Computed values

HSE06@PBE gives Hf2SrBaO6 (P4/mmm, #123) ((001) plane strained biaxially by +3%) a calculated band gap of 5.20 eV.
hybrid DFT (HSE06) predicts that SiSn (P63mc, #186) has a calculated band gap of 0.76 eV.
BLYP gives GeSiO4 (P-3m1, #164) a calculated band gap of 3.71 eV.
PBE+D4 gives SbAl2PAs2 (Cm, #8) (remark: doubtful: the gap is so narrow that the bands may be crossed or inverted) a calculated band gap of 0.08 eV.
hybrid DFT (HSE06) gives BiLiSCl2 (Cmcm, #63) a calculated band gap of 3.17 eV.
In the lab, unstrained CrPS4 (C2/m) shows an optical gap of 1.4 eV (optical absorption edge). DFT (r2SCAN) gives chromium phosphorus tetrasulfide (C2/m, #12) ((001)-plane biaxial strain: -2.25%, cell clamped out of plane) a calculated band gap of 1.05 eV.
hybrid DFT (HSE06) gives Al2NP (Cm, #8) a calculated band gap of 1.17 eV.
GW (G0W0@PBE) gives SnNCl (P3m1) (-3% uniaxial strain along [1-100]) a calculated band gap of 1.85 eV.